Calculated properties

| Formula | Space group | Case | Functional | Remark | Result | measured |
|---|---|---|---|---|---|---|
| AuCuZr$_{2}$ | I4/mmm | - | GGA-PBEsol | - | bulk resistivity at room temperature 26.5 μΩ-cm | - |
| scheelite-type YVO4 | I41/a | -3% biaxial strain in the (100) plane, other dimensions held | DD-RSH-CAM | - | theoretical band gap 5.78 eV | unstrained YVO4 (zircon, I41/amd): band gap 3.8 eV (single crystal, optical absorption and reflectance) |
| CaI$_{3}$PZn$_{2}$ | Pm | - | GGA-PBEsol | - | cell volume per atom 32.3 A^3/atom | - |
| MgYGaO4 | Imma | on the lattice of MgScGaO4 | evGW0@r2SCAN | - | theoretical direct gap E$_{g}$,dir 5.672 eV | - |
| BrF$_{4}$Li | I-4 | - | r²SCAN | - | cell volume per atom 15.1 A^3/atom | - |
| GeO$_{8}$Zr$_{3}$ | I-42m | under +1.5% shear between [001] and [110] | GGA-PBEsol | - | min. optical phonon freq. at Γ (imag. as negative) 135.2 cm-1; mean electronic dielectric constant ε$_{∞}$ 5.250; n$_{avg}$ (long-wavelength limit, mean over directions) 2.291 | - |
| AgCd2GaSe4 | I-42m | - | evGW0@PBEsol | - | theoretical direct gap E$_{g}$,dir 1.274 eV | AgCd2GaSe4 (Pmn21): band gap 1.7 eV (293 K, optical absorption edge) |
| Ag5BiF8 | C2/m | - | GGA-PBEsol | doubtful | m$_{h}$* (harmonic average over directions) 5.200 mₑ | - |
| CHf$_{4}$NSi$_{2}$ | P-3m1 | - | GGA-PBEsol | - | ΔH$_{f}$ -1.05 eV/atom | - |
| ScTi2N3 | P-3m1 | - | r²SCAN | - | cell volume per atom 10.0 A^3/atom | - |
| K2NaH2F | Cm | -2.4% biaxial strain in the (001) plane | HSE | - | theoretical band gap 4.51 eV | - |
| As$_{2}$Cu$_{2}$GeSiZr$_{2}$ | P-4m2 | - | r²SCAN | - | bulk resistivity at room temperature 17.7 μΩ-cm | - |